DFT results

hexagonal WSi2 (P6222) by r²SCAN => lattice constant a 4.580 Å, lattice constant c 6.609 Å, density 9.960 g/cm³, mean distance to the nearest neighbour 2.563 Å, shortest distance from W to its first shell of neighbours 2.576 Å, longest distance from W to its first shell of neighbours 2.669 Å [experiment: a = 4.61, c = 6.415 Å (hexagonal C40, metastable phase), density = 10.12 g/cm³ (CrSi2 type (C40), X-ray density)]
POF (P21, No. 4) by rVV10 => lattice constant a 4.576 Å, lattice constant b 4.402 Å, lattice constant c 4.972 Å, density 2.298 g/cm³, mean distance to the nearest neighbour 1.628 Å, β of the conventional cell 107.8 °
La4N2S3 (C2/c), +1.5% uniaxial strain along [010] by r²SCAN => lattice constant a 12.96 Å, lattice constant b 10.28 Å, lattice constant c 6.452 Å, density 5.251 g/cm³, mean distance to the nearest neighbour 2.552 Å, shortest distance from N to its first shell of neighbours 2.343 Å
In6WO12 (R-3), -2.4% uniaxial strain along [0001] by r²SCAN => lattice constant a 9.597 Å, lattice constant c 8.736 Å, density 7.612 g/cm³, mean distance to the nearest neighbour 2.024 Å, shortest distance from In to its first shell of neighbours 2.083 Å, longest distance from In to its first shell of neighbours 2.300 Å [experiment: unstrained In6WO12 (rhombohedral, R-3): a = 9.48, c = 8.941 Å (powder, X-ray diffraction)]
Hg2Zn4S3Se3 (P3m1, No. 156) by HSE => lattice constant a 4.046 Å, lattice constant c 19.88 Å, density 5.865 g/cm³, mean distance to the nearest neighbour 2.415 Å, shortest distance from Zn to its first shell of neighbours 2.336 Å, longest distance from Zn to its first shell of neighbours 2.480 Å
HfZrTi2As2 (I4mm), at 5 GPa by r²SCAN => lattice constant a 3.721 Å, lattice constant c 14.66 Å, density 8.428 g/cm³, mean distance to the nearest neighbour 2.675 Å, shortest distance from Hf to its first shell of neighbours 2.729 Å, longest distance from Hf to its first shell of neighbours 2.800 Å
alpha-BaZrP2O8 (C2/m, No. 12) by r²SCAN => lattice constant a 8.563 Å, lattice constant b 5.334 Å, lattice constant c 7.911 Å, density 3.853 g/cm³, mean distance to the nearest neighbour 1.681 Å, β of the conventional cell 93.40 ° [experiment: a = 8.563, b = 5.308, c = 7.896 Å (298 K, powder X-ray diffraction, on the paper's own axes)]
VBr2 (P-3m1) by r²SCAN+D3(BJ) => lattice constant a 3.799 Å, lattice constant c 6.134 Å, density 4.564 g/cm³, mean distance to the nearest neighbour 2.637 Å, mean distance from Br to its 3 nearest neighbours 2.637 Å [experiment: a = 3.768, c = 6.18 Å (CdI2 type), density = 4.52 g/cm³ (298 K)]
hexagonal dilithium peroxide (P63/mmc, No. 194), (11-20)-plane biaxial strain: -1% by r²SCAN => lattice constant a 3.092 Å, lattice constant c 7.519 Å, density 2.431 g/cm³, mean distance to the nearest neighbour 1.772 Å, shortest distance from O to its first shell of neighbours 1.526 Å, longest distance from O to its first shell of neighbours 1.526 Å [experiment: unstrained LiO (P63/mmc): density = 2.3 g/cm³; unstrained LiO (P63/mmc): a = 3.183, c = 7.726 Å (diffraction)]
In4PAsSb2 (R3m, No. 160), P = 1.5 GPa by r²SCAN => lattice constant a 4.401 Å, lattice constant c 43.24 Å, density 5.554 g/cm³, mean distance to the nearest neighbour 2.654 Å, shortest distance from In to its first shell of neighbours 2.551 Å, longest distance from In to its first shell of neighbours 2.810 Å
InSn (P4/mmm, No. 123) by GGA-PBEsol => lattice constant a 3.181 Å, lattice constant c 5.160 Å, density 7.425 g/cm³, mean distance to the nearest neighbour 3.181 Å, shortest distance from Sn to its first shell of neighbours 3.181 Å, longest distance from Sn to its first shell of neighbours 3.423 Å
Ta5Ru (C2/m) by r²SCAN => lattice constant a 10.32 Å, lattice constant b 3.244 Å, lattice constant c 6.496 Å, density 16.25 g/cm³, mean distance to the nearest neighbour 2.778 Å, β of the conventional cell 109.0 °